First-principles data

## Zn4Si2O7(OH)2·H2O [Imm2]
B3LYP results
ΔH_f: -1.9 eV per atom
experiment: formation enthalpy = -3865 kJ/mol for Zn4Si2H4O10 (298.15 K, melt solution calorimetry)

## perovskite potassium tantalate
SCAN results
compression modulus: 214 GPa
experiment: bulk modulus = 230 GPa

## sillenite-type Bi₁₂GeO₂₀, geometry optimized with r2SCAN
mBJ results
calculated band gap: 3.6 eV
experiment: band gap = 3.25 eV (optical)

## L12 TaRh₃ [#221]
rev-vdW-DF2 results
net magnetization: 0.0 Bohr magnetons per atom

## 1:2 ordered perovskite barium magnesium tantalate
HSE06 results
static dielectric constant: 29
experiment: static permittivity = 24.6 (hexagonal perovskite)

## B2 YMg [#221]
LAK results
a-axis length: 3.842 angstrom
experiment: a = 3.797 Å (diffraction)

## CrB-type scandium monosilicide
HSE06 results
ΔH_f: -0.9 eV per atom

## Ba₂B₆O₉(OH)₄ [#4], geometry optimized with r2SCAN
r²SCAN0 results
calculated minimum direct band gap: 8.32 eV

## chalcopyrite cadmium silicon arsenide
r2SCAN results
remark: on the structure from r²SCAN, of the electrons alone, at long wavelengths
refractive index anisotropy (Δn): 0.0108

## chalcopyrite zinc tin antimonide
HSE06+D3 results
calculated band gap: 0.8 eV
experiment: band gap = 0.4 eV

## cadmium chloride (CdCl₂) [#166]
SCAN results
remark: without LO-TO splitting
maximum zone-center phonon frequency (no LO-TO splitting): 226 cm-1

## Ba3V4O13 [C2/c]
PBE+U results
remark: it relaxed far from the starting structure
a-axis length: 15.917 angstrom
unit-cell parameter b: 9.056 angstrom
cell length c: 10.394 angstrom
beta: 109.61 °
experiment: a = 16.107, b = 8.949, c = 10.171 Å (powder XRD, on the paper's own axes)

## spinel cadmium chromium sulfide [#227]
PBE0 results
ΔH_f: -1.0 eV per atom

## barium zinc pyrophosphate (BaZnP₂O₇) [#2]
r²SCAN+rVV10 results
crystal cohesive energy: 5.49 eV per atom

## tetragonal SrC2 [I4/mmm]
PBE results
volume: 19 Å³ per atom
experiment: volume = 19.09 Å³/atom (diffraction)

## 2H-SnS2 [P-3m1]
r2SCAN results
volume: 24 Å³ per atom